Simulation summary

BiCoZr3 (space group P2_1/m) by HSE → computed bandgap 0.0 eV
Zn4MgS4Se (space group Imm2) by AM05 → computed bandgap 2.1 eV
Pt5Pd3Cr2 (space group Pm), FM by OFR2 → computed bandgap 0.0 eV
AlGa3PSb3 (space group R3m) by MS-B86bl → computed bandgap 0.0 eV
Mo3Se4Te2 (space group P3m1) by optB88-vdW → computed bandgap 0.4 eV
Pb2NaYS4 (space group P2/m) by r²SCAN50 → computed bandgap 4.0 eV
InAl3Ga4As6Sb2 (space group Cm) by HSE → computed bandgap 1.0 eV
NiCu5Cr2 (space group I4/mmm) by HSE → computed bandgap 0.0 eV
NiRu2Mo (space group P4/mmm), lattice fixed to that of NbRu2Ni by WC → computed bandgap 0.0 eV
Mo5NbTi (space group Fmm2) by BEEF-vdW → computed bandgap 0.0 eV
Al4GaCe2Si (space group Amm2) by LAK → computed bandgap 0.0 eV
ZnPb5Se5Te (space group P3) by HLE17 → computed bandgap 1.3 eV
Tl3SeO3F3 (space group R3m) by GGA-PBEsol (remark: doubtful: two programs disagree under PBEsol) → computed bandgap 1.4 eV
C12H16NiO2S8 (space group P-1) by HISS → computed bandgap 0.9 eV
RbGeCl3 (space group Amm2) by WC → computed bandgap 1.3 eV; vs experiment: RbGeCl3 (P21/m): optical gap 3.9 eV (powder, UV-visible absorption edge)
Ba2SiO4 (space group P21/m), -3.6% biaxial strain in the (100) plane by LDA → computed bandgap 4.5 eV